Formula, Symmetry, Case, measured, Theory, Theoretical band gap [eV]
WK2RbS4, "I-42m, tetragonal", -, -, hybrid DFT (HSE06), 0.00
B2 ZnRh, -, -, -, hybrid DFT (HSE06), 0.00
Zn2Cd3STe4, "Cm, monoclinic", -1.2% biaxial strain in the (010) plane, -, hybrid DFT (HSE06), 1.73
Ga2MoVHf2, "P-4m2, tetragonal", -, -, r²SCAN+D3(BJ), 0.00
B2AsSb, "P-4m2, tetragonal", -1.5% uniaxial strain along [001], -, hybrid DFT (HSE06), 1.29
Al4Ti, "I4/m, tetragonal", -, -, LDA (VWN), 0.00
GaInPAs, "Pmn21, orthorhombic", -, -, hybrid DFT (HSE06), 1.35
InCdTi10, "C2/m, monoclinic", -, -, DFT (LDA), 0.00
Cu7Ge, Fm-3m, -, -, optB88-vdW, 0.00
VMg3O4, "P2/c, monoclinic", -, -, r²SCAN+SOC, 2.08
Al4InPAs4, "R3m, rhombohedral", "+1.5% uniaxial strain along [0001], other dimensions held", -, PBEsol+D3(BJ), 0.83
Hf3Se, "Cmcm, orthorhombic", on the lattice of Ti3Se, -, hybrid DFT (HSE06), 0.00
inverse Heusler CoFe2Si, "F-43m, cubic", +1.5% biaxial strain in the (001) plane, -, DFT (r2SCAN), 0.00
CdAlSbSe, R3m, -2.4% biaxial strain in the (0001) plane, -, TASK, 1.52
Al4PAs2Sb, "I-42m, tetragonal", +2% uniaxial strain along [100], -, SCAN, 1.39
GaPtHf, "P63/mmc, hexagonal", -, -, BEEF-vdW, 0.00
ceria (cerium(IV) oxide), -, -2.4% biaxial strain in the (001) plane, "unstrained CeO2 (fluorite, Fm-3m): band gap 3.2 eV (single crystal, UV-visible absorption)", HSEsol, 3.66
BaBi2ZrO6, R-3, -, -, hybrid DFT (HSE06), 3.88
CaGeC, "P4/nmm, tetragonal", -, -, HISS, 0.00
NaAl2BiO6, R3, on the lattice of NaTi2BiO6, -, DFT-PBEsol, 0.51
B1 aluminium nitride, -, -, "AlN (2H, P63mc): band gap 6.2 eV (300 K)", B1WC, 6.11
AsSeCl, "C2/m, monoclinic", at 1 GPa, -, DFT (LDA), 0.82
CoSi2, I4/mcm, on the lattice of CoGe2, -, hybrid DFT (HSE06), 0.00
beta-Cu3Ti, -, -3% uniaxial strain along [010], -, DFT-PBEsol, 0.00
ordered ScTe0.5S0.5, "P63/mmc, hexagonal", -1.2% biaxial strain in the (0001) plane, -, hybrid DFT (HSE06), 0.00
Ga2YGe2, "I4/mmm, tetragonal", -, -, HISS, 0.00
Cd4ZnSTe4, R3m, -1.5% biaxial strain in the (11-20) plane, -, DFT (LDA), 0.25
ZnHOF, "R3m, rhombohedral", started as Cm, "ZnHOF (Pna21): optical gap 3.6 eV (298 K, direct transition assumed, UV-Vis Tauc plot)", hybrid DFT (HSE06), 5.15
CsHSe, P21/m, -, -, r²SCAN0, 4.63
TaCu, P4/mmm, -, -, hybrid DFT (HSE06), 0.00
Al2In2AsSb3, "Pmm2, orthorhombic", -, -, evGW0@r²SCAN, 1.11
cupric phosphide, "P-4m2, tetragonal", -, -, BEEF-vdW, 0.00